DFT results

Sc2In3BN6 (space group Cm); DFT (PBE); hole mass (harmonic mean over directions) 1.068 m_e
LaBiAl₂O₆ (space group #155), +0.75% equibiaxial strain in (0001); DFT (PBE); strain normal to the (0001) plane -0.355 %
monoclinic WO₃ (space group #14); r2SCAN meta-GGA; lattice constant a 7.570 Å; lattice constant b 7.350 Å; lattice constant c 7.759 Å; density 7.136 g/cm³; β of the conventional cell 91.00 °; vs experiment: a = 7.297, b = 7.528, c = 7.68 Å (monoclinic, powder, P21/n setting, XRD Rietveld refinement, on the paper's own axes), density = 7.16 g/cm³
rutile-type IrO₂, (110) in-plane biaxial strain of +1.5%, no out-of-plane cell relaxation; MACE-MPA-0 (machine-learned potential); lowest optical phonon at the zone centre (negative if imaginary) 145.0 cm⁻¹
Cr₃GaP (space group #221); SCAN; magnetic moment 1.7 μB per atom
Ge₄S₃Se (space group #44); rev-vdW-DF2; volume 21 Å³ per atom
rhombohedral BiFeO3 (space group R3c); DFT (PBEsol); volume 12 Å³ per atom; vs experiment: volume = 12.40 Å³/atom (10 K, diffraction)
Ge₃N₄ (space group #220), -1.5% equibiaxial strain in (110); HSE06@PBE; calculated smallest direct gap 3.192 eV
hexagonal GaN; HSEsol; calculated smallest direct gap 2.883 eV; vs experiment: band gap = 3.44 eV (direct)
W₂SSe₃ (space group #156), under uniaxial strain of +0.5% in the [11̄00] direction; PBE+D3(BJ); volume 19 Å³ per atom
rock-salt VC (space group Fm-3m), +2% biaxial strain in the (001) plane, other dimensions held; GFN1-xTB (tight binding) (remark: without LO-TO splitting); highest zone-center phonon 431 cm⁻¹
TaWCr₃Fe (space group #164); DFT (PBE); magnetic moment 0.0 μB per atom
Cr₂FeF₉ (space group #63); PBE+U; lattice constant a 7.436 Å; lattice constant b 12.83 Å; lattice constant c 7.569 Å
PbZnS₂ (space group #187); rev-vdW-DF2; hole mass (harmonic mean over directions) 1.363 m_e
Pt₂GeSi (space group #11); DFT (PBEsol); density of states within about 0.2 eV of the Fermi level 0.250 states/eV per atom
AlBAs₂ (space group #35); PET-OMAD-S (machine-learned potential) (remark: doubtful: it includes the strain energy of another functional's geometry); formation energy 0.4 eV per atom
Ti₂AgCu₃ (space group #156); SevenNet-0 (machine-learned potential) (remark: without LO-TO splitting); highest zone-center phonon 244 cm⁻¹
Ti2PdZn (space group P4/mmm); rSCAN; calculated band gap 0.0 eV
TiGa (space group #129), cell parameters taken from TiAl; r2SCAN meta-GGA (remark: without LO-TO splitting); highest zone-center phonon 228 cm⁻¹
SnHgSeTe, sheet; DFT-LDA (remark: doubtful); ionization energy 4.7 eV
InGaAlP3 (space group P3m1), +1% biaxial strain in the (0001) plane; AM05; volume 22 Å³ per atom
NbMoCo (space group Ima2); PET-OMat-S (machine-learned potential); shear modulus (Hill average) 75.24 GPa; Young's modulus (Hill average) 202.1 GPa; Poisson's ratio (Hill average) 0.343; longitudinal speed of sound in a polycrystal 5.835 km/s; transverse speed of sound in a polycrystal 2.852 km/s; elastic Debye temperature 388.2 K
Al₄TeSeS₂ (space group #156), P = 6 GPa; DFT-LDA; lowest optical phonon at the zone centre (negative if imaginary) 42.16 cm⁻¹
CoNi₃SiGe₃ (space group #6); MACE-MPA-0 (machine-learned potential); lowest optical phonon at the zone centre (negative if imaginary) 109.7 cm⁻¹